Relaxed structures from a DFT study of S on O's site in BaTiO3 (R3m)

They can include metastable forms and reference structures, such as a clean host or a free molecule. Learned potentials proposed many of the starting structures, and made any amorphous part.

A periodic cell (Ba12O35STi12), relaxed in r2SCAN with forces of up to 0.23 eV/Å left:
60
Lattice="-5.6797 6.5584 -4.6628 2.8399 8.198 4.6628 5.6797 6.5584 -4.6628" pbc="T T T"
O -2.807 9.888 -6.976
O 2.856 9.867 -6.968
O 1.452 12.285 -6.967
O 0.103 14.675 -6.976
Ba -0.026 9.836 -6.945
O -1.363 12.313 -6.933
Ti -0.085 13.192 -5.868
Ti 2.76 8.164 -5.741
O -4.15 9.001 -4.651
O 4.388 8.992 -4.689
Ba 2.767 11.492 -4.696
O -1.369 13.961 -4.663
O 1.431 18.847 -4.664
O -2.823 6.599 -4.638
Ba -0.02 6.57 -4.596
O 2.872 6.603 -4.634
O -1.357 9.025 -4.592
O 1.504 9.015 -4.608
O 0.029 11.437 -4.573
Ba -2.811 11.509 -4.648
O 4.283 13.905 -4.576
O 1.466 13.958 -4.578
O 2.851 16.437 -4.637
Ba 2.811 21.269 -4.638
Ba 0.024 16.362 -4.541
Ti 5.791 9.785 -3.712
Ti -0.101 9.903 -3.471
Ti -2.97 4.859 -3.426
Ti 2.734 4.853 -3.443
Ti 2.791 14.651 -3.428
Ba -0.018 3.267 -2.317
O 1.453 5.746 -2.283
Ba 2.775 8.133 -2.287
Ba -2.83 8.181 -2.278
O -1.386 10.642 -2.301
O -4.132 10.651 -2.323
S 4.3 10.666 -2.264
Ba -0.07 13.112 -2.299
O -2.813 13.161 -2.318
O 2.773 13.208 -2.258
Ba 5.705 13.193 -2.27
O -1.364 15.604 -2.274
O 1.448 15.609 -2.274
O 4.3 15.61 -2.251
O -1.38 5.76 -2.24
O 0.018 8.159 -2.236
O 1.356 10.701 -2.196
Ti -0.067 6.562 -1.182
Ti -2.948 11.405 -1.112
Ti 0.001 16.282 -1.147
Ti 2.581 11.456 -0.995
O 0.11 4.867 -0.013
O 1.459 7.395 0.074
Ba -0.088 9.803 0.066
O 2.761 9.907 0.096
O -1.389 12.324 0.063
O 1.382 12.37 0.093
O 4.245 12.379 0.131
Ti 2.737 8.165 1.228
O 1.465 9.009 2.346

A periodic cell (Ba12O35STi12, charge +2), relaxed in r2SCAN with forces of up to 0.21 eV/Å left:
60
Lattice="-5.6797 6.5584 -4.6628 2.8399 8.198 4.6628 5.6797 6.5584 -4.6628" pbc="T T T"
Ba -0.003 9.817 -6.969
O -2.788 9.809 -6.859
O 2.805 9.815 -6.899
O -1.329 12.408 -6.902
O 1.399 12.402 -6.928
Ti -0.044 12.948 -5.653
O 4.374 9.028 -4.736
Ba -2.793 11.482 -4.679
Ba 2.806 11.467 -4.67
O -2.818 6.523 -4.559
O 2.856 6.535 -4.591
O -4.165 8.927 -4.594
O -1.374 9.023 -4.557
O 0.01 11.483 -4.604
O -1.395 13.944 -4.581
O 1.421 13.948 -4.608
O 4.242 13.921 -4.575
O 2.85 16.332 -4.56
O 1.407 18.856 -4.588
O 1.408 9.042 -4.547
Ba 0.1 16.397 -4.424
Ti 2.87 14.75 -3.564
Ti -2.974 4.993 -3.488
Ti -0.017 9.707 -3.467
O 1.39 5.763 -2.266
Ba 2.723 8.071 -2.333
Ba -2.836 8.209 -2.285
O -0.042 8.196 -2.268
O -4.119 10.699 -2.349
Ba -0.037 13.125 -2.272
Ba 5.734 13.181 -2.324
O 4.274 15.558 -2.251
O -1.404 5.748 -2.244
O 5.211 8.961 -2.183
S 4.427 10.478 -2.195
O 1.358 10.647 -2.195
O -1.414 10.689 -2.246
O 2.924 12.906 -2.233
O -2.812 13.128 -2.241
O 1.455 15.52 -2.218
O -1.362 15.591 -2.23
Ti -0.029 6.496 -1.253
Ti -2.862 11.481 -1.281
Ti 5.687 16.395 -1.256
Ti 0.034 16.36 -1.218
Ti 2.555 11.489 -1.043
O 0.075 4.938 -0.049
Ba -0.067 9.821 0.038
Ba 2.85 14.732 -0.008
Ba 8.488 14.722 -0.006
O 1.467 7.395 0.078
O 2.817 9.813 0.107
O -1.397 12.335 0.122
O 1.377 12.3 0.103
O 4.283 12.327 0.156
Ti 0.128 3.287 0.78
Ti 2.818 8.188 1.09
Ti 5.662 13.102 1.068
Ba 2.85 11.461 2.264
O 1.394 9.027 2.384

A periodic cell (Ba12O35STi12, charge +4), relaxed in r2SCAN with forces of up to 0.26 eV/Å left:
60
Lattice="-5.6797 6.5584 -4.6628 2.8399 8.198 4.6628 5.6797 6.5584 -4.6628" pbc="T T T"
Ba -0.024 9.856 -6.985
O 1.398 12.379 -6.966
O -2.795 9.832 -6.924
O -1.378 12.367 -6.926
O 2.835 9.793 -6.824
Ti -0.108 13.032 -5.7
O -4.155 8.977 -4.695
Ba 2.729 11.521 -4.653
Ba -2.709 11.567 -4.715
O -2.833 6.524 -4.568
O 2.812 6.534 -4.582
Ba 5.631 6.599 -4.635
O 1.388 9.001 -4.58
O -1.375 9.066 -4.569
O 0.006 11.518 -4.621
O 4.227 13.921 -4.613
O -1.398 13.96 -4.637
O 1.421 13.972 -4.629
O 2.848 16.353 -4.583
Ba 0.07 16.428 -4.491
O 4.278 9.247 -4.105
Ti 2.803 14.77 -3.605
Ti -2.982 5.052 -3.464
Ti -0.038 9.754 -3.506
S 4.499 9.586 -2.569
O -1.481 5.732 -2.251
O 1.27 5.666 -2.258
Ba -2.83 8.231 -2.291
O -0.11 8.192 -2.273
O 1.514 10.601 -2.251
O -4.132 10.757 -2.327
O 2.902 12.966 -2.252
Ba 0.004 13.15 -2.31
Ba 5.684 13.184 -2.298
O -1.351 15.603 -2.256
O 1.451 15.555 -2.266
O 4.257 15.564 -2.276
Ba 2.46 7.892 -2.249
O 5.581 8.466 -2.242
O -1.386 10.721 -2.247
O -2.779 13.136 -2.219
Ti 0.027 16.389 -1.281
Ti -0.163 6.524 -1.242
Ti -2.705 11.603 -1.188
Ti 5.505 16.361 -1.249
Ti 2.601 11.549 -1.04
O 0.021 5.021 0.038
Ba -0.038 9.832 0.034
O 4.296 12.229 0.022
Ba 2.796 14.725 -0.009
O 2.87 9.828 0.082
O -1.428 12.318 0.101
O 1.381 12.284 0.068
O 7.079 12.322 0.057
O 1.449 7.421 0.156
Ti 0.583 3.588 0.936
Ti 5.663 13.059 1.048
Ti 2.765 8.268 1.148
Ba 2.804 11.469 2.312
O 1.429 9.063 2.466

A periodic cell (Ba12O35STi12, charge +1, atomic moments summing to 0.7 μB), relaxed in r2SCAN:
60
Lattice="-5.6797 6.5584 -4.6628 2.8399 8.198 4.6628 5.6797 6.5584 -4.6628" pbc="T T T"
Ba -0.023 9.85 -6.97
O 0.045 14.734 -6.956
O -2.801 9.8 -6.914
O 2.843 9.805 -6.89
O -1.376 12.315 -6.909
O 1.428 12.299 -6.939
Ti -0.104 13.174 -5.851
Ti 2.753 8.273 -5.819
O 4.376 8.951 -4.667
Ba 2.77 11.507 -4.694
O -2.83 6.532 -4.576
O 2.856 6.517 -4.565
Ba -0.014 6.602 -4.622
O -4.153 8.967 -4.643
O -1.355 9.032 -4.568
O 1.481 9.022 -4.582
O 0.014 11.454 -4.576
O -1.38 13.946 -4.647
O 1.465 13.947 -4.568
O 2.859 16.355 -4.562
O 1.4 18.833 -4.623
O 4.258 13.916 -4.545
Ba 0.072 16.365 -4.544
Ti 5.801 9.701 -3.718
Ti -2.98 4.996 -3.495
Ti -0.086 9.906 -3.498
Ti 2.834 14.739 -3.544
Ba -0.018 3.284 -2.329
Ba 2.752 8.125 -2.316
Ba -2.819 8.193 -2.295
O -4.134 10.627 -2.287
O -1.398 10.651 -2.272
O -2.819 13.084 -2.26
Ba -0.072 13.147 -2.325
Ba 5.728 13.226 -2.303
O -1.361 15.587 -2.266
O 1.405 5.735 -2.227
O -1.398 5.75 -2.218
O 0.004 8.154 -2.218
O 1.347 10.707 -2.186
S 4.299 10.662 -2.241
O 2.811 13.089 -2.203
O 1.446 15.562 -2.243
O 4.304 15.586 -2.221
Ti -0.032 6.549 -1.219
Ti -2.909 11.48 -1.224
Ti 0.015 16.381 -1.247
Ti 2.539 11.594 -1.053
Ba 2.848 4.942 0.006
Ba 8.486 14.709 -0.004
O 0.039 4.84 0.085
O 1.466 7.389 0.086
Ba -0.073 9.832 0.05
O 2.834 9.845 0.069
O -1.399 12.313 0.098
O 1.363 12.326 0.142
O 4.239 12.355 0.157
Ti 2.749 8.258 1.146
Ti 5.62 13.107 1.098
O 1.474 9.003 2.346

A periodic cell (Ba12O35STi12, charge +4), relaxed in r2SCAN with forces of up to 0.32 eV/Å left:
60
Lattice="-5.6797 6.5584 -4.6628 2.8399 8.198 4.6628 5.6797 6.5584 -4.6628" pbc="T T T"
Ba -0.025 9.864 -6.96
O -2.803 9.847 -6.9
O -1.378 12.393 -6.893
O 1.382 12.42 -6.936
O 2.809 9.835 -6.805
Ti -0.08 13.027 -5.693
Ba -0.038 6.545 -4.651
O -4.15 8.982 -4.659
Ba -2.706 11.566 -4.689
Ba 5.628 6.625 -4.618
O 0.001 11.552 -4.604
Ba 2.715 11.563 -4.638
O 4.219 13.938 -4.582
O 1.406 14.007 -4.622
O 2.851 16.377 -4.557
O -2.83 6.531 -4.541
O 2.795 6.546 -4.545
O 1.373 9.033 -4.532
O -1.377 9.08 -4.546
Ba 0.062 16.442 -4.502
O 4.219 9.251 -4.18
Ti 2.808 14.8 -3.581
Ti -0.016 9.738 -3.474
Ti -2.973 5.059 -3.444
S 4.407 9.68 -2.667
Ba -0.037 3.28 -2.315
Ba -2.816 8.241 -2.27
O 5.5 8.582 -2.276
O -4.14 10.779 -2.277
Ba 0.008 13.173 -2.29
Ba 5.687 13.213 -2.283
O -1.483 5.749 -2.217
O 1.259 5.683 -2.228
Ba 2.473 7.891 -2.204
O -0.102 8.207 -2.244
O 1.473 10.632 -2.217
O -1.404 10.751 -2.211
O 2.891 12.982 -2.231
O -2.785 13.166 -2.195
O -1.36 15.622 -2.237
O 1.446 15.572 -2.245
O 4.25 15.586 -2.244
Ti 0.031 16.413 -1.267
Ti -0.149 6.52 -1.207
Ti -2.692 11.626 -1.16
Ti 5.531 16.385 -1.238
Ti 2.59 11.564 -1.02
O 4.288 12.245 0.039
O 0.041 5.023 0.068
O 4.261 7.432 0.063
Ba -0.03 9.84 0.064
O 2.871 9.845 0.088
O -1.429 12.345 0.132
O 1.376 12.303 0.1
O 7.072 12.345 0.088
O 1.449 7.44 0.186
Ti 0.609 3.59 0.995
Ti 2.822 8.258 1.136
Ti 5.655 13.078 1.058
O 1.392 9.109 2.521

A periodic cell (Ba26O77STi26), relaxed in r2SCAN:
130
Lattice="-2.8399 11.4772 -4.6628 -8.5196 -1.6396 -9.3255 -5.6797 6.5584 9.3255" pbc="T T T"
O -9.949 4.094 -11.504
O -9.983 8.967 -11.495
Ti -11.379 9.814 -10.535
O -8.467 3.184 -9.272
Ba -8.567 8.165 -9.257
O -11.399 8.141 -9.158
O -9.949 10.644 -9.163
O -7.16 10.647 -9.162
O -12.852 10.679 -9.183
O -10.011 5.7 -9.138
Ti -8.456 1.557 -8.337
Ti -11.414 6.53 -8.173
Ti -8.552 11.442 -8.172
O -8.483 -0.123 -6.893
O -7.023 2.414 -6.899
Ba -8.521 4.975 -6.93
Ba -11.408 9.819 -6.94
Ba -5.732 9.811 -6.923
S -9.957 2.423 -6.833
O -11.513 4.941 -6.78
O -5.719 4.875 -6.843
O -9.955 7.383 -6.828
O -7.158 7.391 -6.84
O -8.557 9.803 -6.839
O -12.792 12.294 -6.829
O -9.99 12.289 -6.819
Ti -5.736 3.243 -5.873
Ti -8.567 8.19 -5.84
Ti -11.408 13.096 -5.829
Ti -11.669 3.407 -5.707
Ba -5.732 6.527 -4.602
Ba -11.415 6.59 -4.586
Ba -2.87 11.419 -4.608
Ba -14.244 11.463 -4.603
Ba -8.557 11.463 -4.599
Ba -8.501 1.584 -4.499
O -5.712 1.587 -4.503
O -7.19 4.078 -4.528
O -4.275 4.097 -4.504
O -8.562 6.525 -4.513
O -12.792 9.031 -4.517
O -9.993 9.026 -4.518
O -7.114 9.014 -4.511
O -4.324 8.999 -4.502
O -11.388 11.441 -4.51
O -5.71 11.423 -4.511
O -15.632 13.917 -4.5
O -12.826 13.915 -4.498
O -9.935 13.935 -4.499
O -10.017 4.154 -4.438
Ti -8.598 4.9 -3.526
Ti -2.898 4.909 -3.529
Ti -11.398 9.837 -3.524
Ti -5.712 9.803 -3.522
Ti -14.237 14.734 -3.511
Ba -5.732 3.269 -2.275
Ba -14.24 8.194 -2.324
Ba -8.557 8.182 -2.276
Ba -2.876 8.172 -2.258
Ba -5.755 13.016 -2.268
Ba -11.396 13.1 -2.266
O -4.264 0.819 -2.169
O -8.556 3.226 -2.166
O -2.878 3.222 -2.176
Ba -11.411 3.261 -2.235
O -12.791 5.735 -2.187
O -9.974 5.736 -2.168
O -7.108 5.738 -2.176
O -4.328 5.735 -2.188
O -11.386 8.157 -2.196
O -5.722 8.156 -2.182
O -7.172 10.638 -2.175
O -4.273 10.636 -2.178
O -12.822 10.663 -2.206
O -9.955 10.657 -2.184
O -14.231 13.059 -2.166
O -8.551 13.073 -2.176
O -12.801 15.562 -2.166
Ti -2.904 1.644 -1.166
Ti -11.394 6.544 -1.217
Ti -5.739 6.55 -1.194
Ti -14.22 11.445 -1.201
Ti -8.557 11.456 -1.189
O -1.349 2.389 0.047
Ba -2.912 4.925 0.014
Ba -11.368 9.833 0.046
Ba -8.561 4.903 0.059
O -12.725 7.304 0.097
O -9.935 7.378 0.148
O -7.154 7.379 0.148
O -8.556 9.801 0.146
Ba -5.712 9.827 0.059
O -7.127 12.287 0.149
Ba -8.602 14.722 0.089
O -4.279 2.464 0.167
O -11.382 4.846 0.157
O -5.718 4.87 0.157
O -4.283 7.373 0.155
O -12.795 12.289 0.154
O -10.005 12.295 0.154
O -11.404 14.71 0.157
O -5.808 14.735 0.225
Ti -8.575 8.196 1.138
Ti -11.4 13.1 1.15
Ti -5.735 13.12 1.131
Ti -5.729 3.279 1.161
Ba -11.375 6.522 2.393
Ba -5.79 6.583 2.38
Ba -8.566 11.46 2.392
O -7.181 4.087 2.481
O -4.391 4.146 2.544
O -8.567 6.507 2.489
O -9.967 9.017 2.481
O -7.119 9.027 2.478
O -4.34 9.039 2.484
O -5.731 11.447 2.484
O -9.969 13.924 2.488
O -7.182 13.918 2.509
O -8.574 16.34 2.496
Ti -8.566 4.895 3.477
Ti -5.734 9.845 3.457
Ti -8.567 14.727 3.478
Ba -8.582 8.194 4.714
O -7.129 5.734 4.817
O -5.738 8.15 4.816
O -7.167 10.659 4.813
O -8.57 13.073 4.822
O -4.362 5.746 4.875
Ti -5.828 6.595 5.866
O -7.153 7.348 7.114

A periodic cell (Ba26O77STi26, charge +2), relaxed in r2SCAN:
130
Lattice="-2.8399 11.4772 -4.6628 -8.5196 -1.6396 -9.3255 -5.6797 6.5584 9.3255" pbc="T T T"
O -9.926 4.125 -11.563
O -10.04 9.165 -11.524
Ti -11.401 9.621 -10.304
O -8.451 3.293 -9.374
Ba -8.518 8.177 -9.285
O -9.985 5.732 -9.185
O -11.374 8.165 -9.219
O -12.802 10.681 -9.198
O -9.977 10.69 -9.227
O -7.154 10.657 -9.202
Ti -8.404 1.657 -8.561
Ti -8.518 11.466 -8.207
Ti -11.363 6.383 -8.12
O -6.972 2.491 -6.995
Ba -8.458 4.967 -6.967
Ba -5.715 9.812 -6.96
S -9.804 2.267 -6.857
O -11.317 4.792 -6.885
O -5.673 4.915 -6.884
O -12.801 7.352 -6.873
O -9.938 7.366 -6.875
O -7.14 7.387 -6.88
Ba -11.371 9.825 -6.919
O -8.549 9.796 -6.889
O -9.015 0.764 -6.835
O -12.759 12.312 -6.85
O -9.958 12.304 -6.838
Ti -5.702 3.267 -5.928
Ti -8.55 8.184 -5.885
Ti -11.369 13.108 -5.829
Ti -11.65 3.278 -5.622
O -7.156 4.093 -4.566
O -8.54 6.525 -4.555
Ba -5.701 6.542 -4.64
Ba -11.38 6.56 -4.624
O -12.754 9.033 -4.573
O -9.968 9.024 -4.555
O -5.683 11.439 -4.551
Ba -2.865 11.422 -4.621
Ba -14.217 11.479 -4.649
Ba -8.534 11.465 -4.643
O -5.691 1.596 -4.548
O -9.977 4.123 -4.483
O -4.242 4.121 -4.549
O -7.084 9.022 -4.55
O -4.294 9.022 -4.53
O -11.355 11.453 -4.547
O -12.81 13.941 -4.521
O -9.914 13.946 -4.527
O -15.611 13.956 -4.522
Ba -8.45 1.637 -4.395
Ti -8.566 4.91 -3.564
Ti -2.866 4.926 -3.587
Ti -11.368 9.834 -3.563
Ti -5.705 9.812 -3.563
Ti -14.203 14.759 -3.547
Ba -14.216 8.212 -2.435
Ba -5.699 3.288 -2.316
Ba -8.53 8.184 -2.315
Ba -2.857 8.17 -2.308
O -12.805 10.706 -2.273
Ba -5.833 12.987 -2.302
Ba -11.372 13.117 -2.302
O -4.25 0.815 -2.226
O -8.52 3.25 -2.171
O -2.865 3.222 -2.243
Ba -11.38 3.266 -2.238
O -12.765 5.737 -2.231
O -9.947 5.743 -2.221
O -4.291 5.75 -2.216
O -7.074 5.757 -2.216
O -11.376 8.165 -2.235
O -5.676 8.18 -2.205
O -7.154 10.64 -2.213
O -9.934 10.656 -2.227
O -4.238 10.743 -2.182
O -14.239 13.133 -2.204
O -8.55 13.07 -2.208
O -12.789 15.589 -2.202
Ti -11.359 6.532 -1.266
Ti -14.198 11.483 -1.276
Ti -2.893 1.655 -1.221
Ti -5.713 6.555 -1.234
Ti -8.563 11.445 -1.226
O -1.313 2.457 -0.081
Ba -8.531 4.921 0.024
Ba -2.89 4.902 -0.041
Ba -5.726 9.795 0.038
Ba -11.315 9.858 -0.008
O -4.256 2.467 0.113
O -11.354 4.875 0.114
O -5.68 4.876 0.126
O -12.697 7.287 0.073
O -9.91 7.393 0.106
O -7.123 7.381 0.116
O -8.528 9.813 0.107
O -12.762 12.315 0.105
O -9.975 12.3 0.114
O -7.074 12.309 0.125
O -11.379 14.728 0.118
Ba -8.606 14.711 0.065
O -4.227 7.37 0.151
O -5.743 14.761 0.151
Ti -5.71 3.284 1.121
Ti -8.554 8.189 1.103
Ti -11.382 13.1 1.111
Ti -5.708 13.084 1.134
O -7.153 4.103 2.443
Ba -11.354 6.556 2.374
Ba -5.752 6.557 2.36
O -9.928 9.035 2.442
O -7.071 9.03 2.438
O -5.679 11.448 2.424
Ba -8.536 11.468 2.355
O -4.327 4.114 2.519
O -8.549 6.523 2.453
O -7.135 13.94 2.454
O -9.929 13.954 2.453
O -8.539 16.372 2.464
Ti -8.546 4.897 3.441
Ti -5.696 9.826 3.415
Ti -8.544 14.744 3.445
Ba -8.559 8.207 4.666
O -7.099 5.739 4.783
O -4.32 5.74 4.799
O -5.704 8.147 4.772
O -7.132 10.669 4.752
O -8.537 13.097 4.769
Ti -5.829 6.603 5.853
O -7.132 7.35 7.062

A periodic cell (Ba26O77STi26, charge +4), relaxed in r2SCAN with forces of up to 0.11 eV/Å left:
130
Lattice="-2.8399 11.4772 -4.6628 -8.5196 -1.6396 -9.3255 -5.6797 6.5584 9.3255" pbc="T T T"
O -9.958 4.118 -11.56
O -10.053 9.141 -11.528
Ti -11.454 9.651 -10.379
O -8.484 3.392 -9.285
Ba -8.548 8.198 -9.302
O -10.004 5.765 -9.21
O -11.408 8.197 -9.235
O -12.836 10.686 -9.223
O -9.979 10.686 -9.221
O -7.156 10.655 -9.219
O -14.205 13.113 -9.234
Ti -7.968 1.955 -8.385
Ti -8.572 11.455 -8.253
Ti -11.385 6.439 -8.155
S -9.687 1.359 -7.161
O -7.002 2.525 -6.965
Ba -5.724 9.806 -6.965
O -11.323 4.825 -6.908
O -5.672 4.902 -6.863
Ba -8.509 4.99 -6.939
O -9.948 7.379 -6.89
O -7.149 7.374 -6.894
Ba -11.399 9.824 -6.948
O -8.552 9.798 -6.893
O -12.776 12.311 -6.877
O -9.989 12.309 -6.866
O -8.651 0.21 -6.823
Ti -8.567 8.205 -5.903
Ti -11.398 13.1 -5.853
Ti -5.556 3.36 -5.813
Ti -11.597 3.343 -5.64
Ba -14.223 11.486 -4.662
O -5.709 1.601 -4.554
O -9.929 4.025 -4.646
O -7.144 4.1 -4.559
O -8.556 6.501 -4.565
Ba -11.399 6.566 -4.641
Ba -5.701 6.561 -4.643
O -9.994 9.02 -4.569
O -7.104 9.008 -4.566
O -11.389 11.448 -4.551
Ba -8.607 11.434 -4.636
Ba -2.866 11.45 -4.588
O -4.28 4.088 -4.542
O -12.796 9.02 -4.544
O -4.316 9.026 -4.543
O -5.715 11.451 -4.549
O -12.833 13.948 -4.538
O -15.633 13.97 -4.536
O -9.938 13.953 -4.535
Ba -8.464 1.667 -4.432
Ti -8.542 4.911 -3.576
Ti -11.398 9.816 -3.57
Ti -5.725 9.776 -3.567
Ti -14.225 14.765 -3.574
Ti -2.817 4.968 -3.533
Ba -14.233 8.214 -2.365
Ba -11.382 3.268 -2.267
Ba -5.724 3.296 -2.295
O -9.965 5.707 -2.275
O -11.368 8.158 -2.252
Ba -8.548 8.167 -2.326
Ba -2.875 8.192 -2.312
Ba -11.392 13.127 -2.313
O -4.29 0.807 -2.241
O -8.541 3.242 -2.206
O -12.766 5.725 -2.246
O -7.104 5.745 -2.233
O -4.313 5.739 -2.207
O -5.703 8.164 -2.229
O -9.989 10.645 -2.225
O -7.249 10.564 -2.2
O -12.839 10.7 -2.238
O -4.298 10.689 -2.197
Ba -6.091 12.812 -2.24
O -8.629 13.044 -2.192
O -14.244 13.139 -2.223
O -12.768 15.595 -2.212
O -2.832 3.195 -2.12
Ti -11.357 6.522 -1.294
Ti -14.203 11.536 -1.279
Ti -3.057 1.581 -1.2
Ti -5.731 6.554 -1.241
Ti -8.646 11.405 -1.188
Ba -8.55 4.914 0.012
Ba -2.942 4.955 -0.01
O -12.708 7.323 -0.011
Ba -11.224 9.915 -0.028
O -4.302 2.409 0.105
O -11.368 4.889 0.106
O -5.702 4.867 0.128
O -9.921 7.389 0.107
O -7.14 7.379 0.109
O -4.259 7.388 0.134
O -8.559 9.814 0.121
Ba -5.749 9.787 0.051
O -12.771 12.328 0.1
O -9.993 12.289 0.119
O -11.374 14.733 0.11
Ba -8.593 14.726 0.052
O -7.111 12.304 0.15
O -1.399 2.684 0.613
Ti -5.757 3.284 1.127
Ti -8.548 8.158 1.109
Ti -11.407 13.131 1.112
Ti -5.709 13.114 1.107
O -4.157 4.062 2.447
Ba -11.331 6.525 2.383
Ba -5.745 6.561 2.372
O -5.693 11.439 2.441
Ba -8.51 11.494 2.359
O -9.932 13.961 2.446
O -7.136 13.963 2.441
O -7.113 4.111 2.452
O -8.546 6.533 2.45
O -9.96 9.04 2.463
O -7.093 9.023 2.451
O -4.302 9 2.458
O -8.54 16.383 2.463
Ti -8.556 4.908 3.448
Ti -5.705 9.828 3.422
Ti -8.547 14.774 3.423
O -4.31 5.728 4.747
Ba -8.547 8.202 4.691
O -7.107 5.763 4.822
O -5.719 8.154 4.81
O -7.166 10.666 4.794
O -8.551 13.073 4.784
Ti -5.848 6.634 5.9
O -7.108 7.392 7.171

A periodic cell (Ba26O77STi26, charge +1, atomic moments summing to 0.8 μB), relaxed in r2SCAN:
130
Lattice="-2.8399 11.4772 -4.6628 -8.5196 -1.6396 -9.3255 -5.6797 6.5584 9.3255" pbc="T T T"
O -9.926 4.123 -11.553
O -9.974 9.044 -11.555
Ti -11.368 9.848 -10.571
Ba -8.533 8.207 -9.316
O -8.498 3.208 -9.246
O -9.976 5.742 -9.201
O -11.369 8.186 -9.23
O -12.807 10.709 -9.244
O -9.918 10.683 -9.222
O -7.125 10.674 -9.221
Ti -8.411 1.521 -8.385
Ti -11.379 6.579 -8.24
Ti -8.509 11.473 -8.228
Ba -8.474 5.023 -6.975
Ba -5.701 9.832 -6.979
Ba -11.367 9.852 -6.987
O -8.497 -0.019 -6.94
O -6.988 2.44 -6.944
S -9.919 2.461 -6.886
O -11.421 4.9 -6.852
O -5.687 4.908 -6.901
O -12.811 7.406 -6.894
O -9.925 7.408 -6.893
O -7.131 7.413 -6.894
O -8.525 9.83 -6.895
O -12.757 12.325 -6.893
O -9.961 12.32 -6.873
Ti -5.698 3.273 -5.927
Ti -8.534 8.219 -5.896
Ti -11.367 13.128 -5.879
Ti -11.673 3.409 -5.72
Ba -5.694 6.554 -4.656
Ba -14.206 11.492 -4.661
Ba -8.531 11.492 -4.655
O -5.673 1.619 -4.553
O -7.153 4.108 -4.584
O -4.236 4.13 -4.559
Ba -11.376 6.611 -4.647
O -8.53 6.554 -4.57
O -7.09 9.038 -4.568
O -4.296 9.028 -4.559
O -12.763 9.055 -4.574
O -9.969 9.055 -4.572
O -5.687 11.448 -4.568
O -11.367 11.469 -4.556
O -15.599 13.949 -4.556
O -9.915 13.961 -4.554
Ba -8.441 1.622 -4.526
O -9.981 4.174 -4.491
O -12.801 13.949 -4.55
Ti -8.563 4.928 -3.581
Ti -2.854 4.94 -3.592
Ti -5.694 9.824 -3.582
Ti -11.366 9.854 -3.578
Ti -14.201 14.765 -3.572
Ba -14.208 8.226 -2.373
Ba -11.369 3.284 -2.284
Ba -5.695 3.301 -2.33
O -11.357 8.182 -2.256
Ba -8.527 8.205 -2.331
Ba -2.849 8.207 -2.326
Ba -5.757 13.031 -2.334
Ba -11.373 13.126 -2.318
O -4.236 0.843 -2.223
O -8.519 3.258 -2.216
O -2.844 3.252 -2.232
O -12.76 5.76 -2.244
O -9.94 5.763 -2.227
O -7.077 5.77 -2.233
O -4.294 5.77 -2.239
O -5.689 8.191 -2.238
O -12.815 10.68 -2.229
O -9.932 10.68 -2.237
O -7.144 10.668 -2.233
O -4.242 10.687 -2.228
O -14.213 13.095 -2.219
O -8.533 13.093 -2.23
O -12.775 15.593 -2.225
Ti -11.353 6.559 -1.279
Ti -5.709 6.579 -1.252
Ti -2.87 1.665 -1.226
Ti -14.21 11.492 -1.247
Ti -8.547 11.473 -1.245
Ba -2.898 4.956 -0.054
O -1.325 2.403 0
Ba -8.527 4.933 0.003
O -12.695 7.331 0.036
Ba -5.693 9.848 0.003
Ba -11.35 9.855 -0.004
Ba -8.588 14.738 0.034
O -4.254 2.496 0.113
O -11.353 4.881 0.096
O -5.69 4.902 0.102
O -9.908 7.408 0.091
O -7.127 7.41 0.093
O -4.244 7.409 0.103
O -8.53 9.832 0.09
O -12.768 12.316 0.104
O -9.977 12.315 0.096
O -7.077 12.326 0.095
O -11.375 14.736 0.1
O -5.72 14.775 0.101
Ti -5.704 3.303 1.101
Ti -8.548 8.219 1.081
Ti -11.371 13.12 1.091
Ti -5.692 13.129 1.083
Ba -11.338 6.551 2.347
Ba -5.757 6.61 2.32
Ba -8.533 11.486 2.332
O -7.152 4.114 2.422
O -8.535 6.538 2.432
O -9.934 9.048 2.428
O -7.079 9.058 2.425
O -5.684 11.473 2.414
O -9.928 13.952 2.431
O -7.13 13.96 2.423
O -8.543 16.37 2.44
O -4.364 4.164 2.492
Ti -8.537 4.92 3.417
Ti -5.696 9.866 3.405
Ti -8.531 14.754 3.417
Ba -8.551 8.225 4.659
Ba -8.523 17.987 4.661
O -7.097 5.763 4.764
O -4.335 5.774 4.821
O -5.706 8.182 4.764
O -7.128 10.69 4.752
O -8.526 13.105 4.754
Ti -5.808 6.629 5.819
O -7.125 7.375 7.063
